RPBE run on X2-Y₂SiO₅ finished: static k value = 12.9; vs experimental value: static permittivity = 10.39 (monoclinic, single crystal, along b, 296 K, multi-mode whispering gallery microwave resonator)
r²SCAN+rVV10 run on spinel Na₂WO₄ finished: static k value = 5.4; vs experimental value: static permittivity = 5.6 (powder, microwave dielectric measurement at 13.1 GHz)
HSEsol run on Ba₂GdNbO₆ double perovskite in I4/m finished: static k value = 44.6; vs experimental value: static permittivity = 40 (Hakki-Coleman resonator)
BLYP run on rock-salt NaI finished: static k value = 10.8; vs experimental value: static permittivity = 7.26 (NaCl type, infrared reflectivity oscillator fit)